Computed values

Q: What does PBE+D3 give for erbium aluminum garnet (Er$_{3}$Al$_{5}$O$_{12}$)?
A: The a is 11.970 Å.
Experimentally, it has a = 11.983 Å (295 K, diffraction).

Task: estimate the r2SCAN+D3 result for Heusler Ni2NbGa (space group Fm-3m).
Answer: a 5.904 Å
As measured, it has a = 5.958 Å (Cu2MnAl type).

Q: What does vdW-DF2 give for Li1 N1 O3 (space group #167)?
A: The a is 4.753 Å and the lattice constant c is 15.321 Å.
In experiments on Li1 N1 O3 (R-3c), a = 4.692, c = 15.206 Å (calcite type (NaNO3 structure), hexagonal cell, 293 K).

Q: What does MS2 give for fcc Ni?
A: The a is 3.471 Å.
Experiment gives Ni (Fm-3m) a = 3.514 Å (ccp).

Q: What does revPBE+D3 give for langasite-type Sr$_{3}$Ga$_{3}$TaSi$_{2}$O$_{14}$?
A: The a is 8.338 Å and the lattice constant c is 5.104 Å.
Experiment gives it a = 8.293, c = 5.077 Å (single crystal, single-crystal X-ray diffraction).

Task: estimate the vdW-DF2 result for KV$_{2}$O$_{4}$(IO$_{3}$)$_{3}$ (space group Ima2).
Answer: a 14.100 Å, length of lattice vector b 10.665 Å and lattice constant c 8.298 Å
Experimentally, KV2O4(IO3)3 (Ima2) has a = 14.136, b = 10.201, c = 8.064 Å (293 K, diffraction, on the paper's own axes).

Q: What does r2SCAN+D4 give for NbMn2 (space group P63/mmc)?
A: The a is 5.012 Å and the lattice constant c is 8.024 Å.
Measurements on it find a = 4.87, c = 7.97 Å (C14).

Task: estimate the RPBE result for MgCr$_{2}$O$_{4}$ (space group Cmcm).
Answer: a 2.889 Å, length of lattice vector b 9.638 Å and lattice constant c 9.846 Å
Measurements on it find a = 2.851, b = 9.489, c = 9.679 Å (powder, X-ray diffraction, on the paper's own axes).

Q: What does GGA-PBE give for CuAs$_{2}$O$_{4}$ (space group P4$_{2}$/mbc)?
A: The a is 9.164 Å and the lattice constant c is 5.645 Å.
Experiment gives CuAs2O4 (P42/mbc) a = 8.592, c = 5.573 Å (tetragonal trippkeite (schafarzikite type), crystal structure determination).

Task: estimate the r2SCAN+rVV10 result for CsCuZrS$_{3}$ (space group Cmcm).
Answer: a 3.765 Å, length of lattice vector b 15.307 Å and lattice constant c 9.818 Å
Experiment gives it a = 3.781 Å (single crystal, 293 K, single-crystal X-ray diffraction, on the paper's own axes).

Q: What does GGA-PBE give for Li2O (space group Fm-3m)?
A: The a is 4.626 Å.
Experiment gives it a = 4.611 Å (anti-fluorite, 298 K).

Q: What does revPBE+D3 give for rhombohedral TiF$_{3}$?
A: The a is 5.413 Å and the lattice constant c is 13.728 Å.
In experiments on it, a = 5.44, c = 13.61 Å (VF3 type).